Simulation summary

compound & space group & case & expt. & theory & result \\
\hline
1T-NbTe2 & P-3m1 & under 2 GPa & NbTe2 (C2/m) at ambient pressure: volume 26.20 Å³/atom (diffraction) & rVV10 & volume per atom 26.6 Å³/atom \\
ordered Sn0.5Ge2.5C & R3m & biaxially strained by +0.75% in the (0001) plane & - & GFN1-xTB (tight binding) & N(E) within ~0.2 eV of EF 0.143 states/eV per atom; ΔE vs. the undeformed cell 1.011 meV per atom; half-trace of the in-plane stress tensor (compression negative) 0.914 GPa \\